Computed values

Compound & Symmetry & Case & Method & Remark & Result & lab value \\
\hline
TeSe₈ & P1 & - & PBE & - & mass density 4.663 g/cm³; ⟨dNN⟩ 2.432 angstrom; unit cell dimension a 6.810 angstrom; length of lattice vector b 6.817 angstrom; cell parameter along the c axis 6.880 angstrom; average distance from Te to its 2 nearest neighbors 2.606 angstrom & - \\
PbFI & - & neutral I vacancy in a sheet, under +1.5% of biaxial strain in its plane, 24-atom cell, from the pure elements & PBE & - & formation energy E_f 2.59 eV & - \\
MoWSe4 & P-3m1 & Sb substituting for Se (site 2 of 4), 1 in 24 & r2SCAN & - & theoretical largest eigenvalue gap in the neighborhood of the Fermi level 0.661 eV; theoretical energy separation between the highest filled and lowest empty states 0.000 eV & Mo0.5W0.5Se2 (monolayer, P63/mmc): optical gap 1.65 eV (monolayer, 12 K, photoluminescence) \\
Ru₃Pd & Pm3̄m & (111) facet, 13.1 Å film & r2SCAN+rVV10 & - & E_vac − EF 5.15 eV & - \\
KBiS2 & - & (11-20) film, about 10 Å thick, with Rb for the outermost K & PBEsol & - & E_vac − E_VBM 4.16 eV & - \\
litharge (lead monoxide) & - & ultrathin sheet, 1 layer & RPBE & - & E_vac − E_CBM 1.49 eV & - \\
rhombohedral tungsten disulphide & - & ultrathin sheet, 4 layers & HSE06@PBE & doubtful & E_vac − E_CBM 3.58 eV & - \\
MoReP₂I₂ & Pmc2₁ & - & r2SCAN+D3(BJ) & - & density of states within about 0.4 eV of the Fermi energy 0.491 states/eV per atom & - \\
ordered InAl₀.₅Ga₀.₅O₃ & Cm & - & LDA & - & theoretical bandgap energy 2.00 eV & - \\
ScGe2SbTe5 & P3m1 & neutral Ge-on-Te antisite (next to 3 Sc), 36-atom cell & rev-vdW-DF2 & - & average nearest-neighbor outward relaxation at the defect site -0.106 angstrom; largest displacement of a host atom 0.267 angstrom & - \\
ordered Ta₀.₃₇₅Nb₀.₆₂₅N & Pm & neutral nitrogen vacancy defect (site 2 of 4), 32-atom cell, from the pure elements & r2SCAN & doubtful: it includes the strain energy of another functional's geometry & formation energy E_f 3.09 eV & - \\
GeCrTe₃ & R3̄ & - & HSE06 & - & theoretical bandgap energy 0.81 eV & band gap 0.6 eV (indirect, approximate) \\
ordered Sn₀.₅GeSi₁.₅N₄ & C2 & neutral germanium vacancy defect, 28-atom cell & r2SCAN & - & net spin magnetisation per cell 4 Bohr magnetons & - \\
BiLuLi₂S₄ & C2/m & - & PBEsol & without LO-TO splitting & ω_max(Γ) 281 cm^-1 & - \\
Zn₃Ge & I4/mmm & (100) facet, 4.0 Å film & PBE & - & ⟨dNN⟩ 2.766 angstrom; distance between the top and bottom atomic planes of the slab 2.116 angstrom; minimum nearest-neighbour distance 2.753 angstrom & - \\
Al2O3 & Pnnm & (010) surface, 14.6 Å film & MACE-MPA-0 (machine-learned potential) & - & surface energy γ 1.60 J m-2 & Al2O3 (phase not stated): mean surface energy 0.9 J/m² \\
MoSSe & P-3m1 & sheet, 1 layer & HSE03 & doubtful & E_vac − E_CBM 3.51 eV & - \\
HfSeTe & P-6m2 & - & r2SCAN+rVV10 & - & density of states within about 0.4 eV of the Fermi energy 0.305 states/eV per atom & - \\
HfZr2GeO8 & Pm & Nb substituting for Zr (site 1 of 2), 1 in 4 & PBE & - & net spin magnetisation per cell 1 Bohr magnetons; largest local magnetic moment (spin contribution) 0.628 Bohr magnetons & - \\
NiFe₂Se₃ & P2₁/m & ultrathin sheet, 1 layer & rev-vdW-DF2 & - & E_vac − EF 4.58 eV & - \\
CsCrAsPTe7 & P1 & - & PW91 & doubtful: it includes the strain energy of another functional's geometry & ΔHf -0.15 eV per atom & - \\
ordered Hf₀.₂₅Zr₀.₇₅O₂ & P1 & neutral zirconium vacancy defect (site 3 of 3), 36-atom cell, from the pure elements & PET-OMat-S (machine-learned potential) & - & formation energy E_f 16.16 eV & - \\
double perovskite MoZnBa₂O₆ & - & nitrogen at the oxygen position, 1 in 24 & PBE+U & doubtful & net spin magnetisation per cell 1 Bohr magnetons & - \\
CdI2-type magnesium dibromide & - & tellurium at the bromine position, under -0.5% of biaxial strain in the (0001) plane, 1 in 18 & vdW-DF-cx & - & net spin magnetisation per cell 1 Bohr magnetons; largest local magnetic moment (spin contribution) 0.659 Bohr magnetons & - \\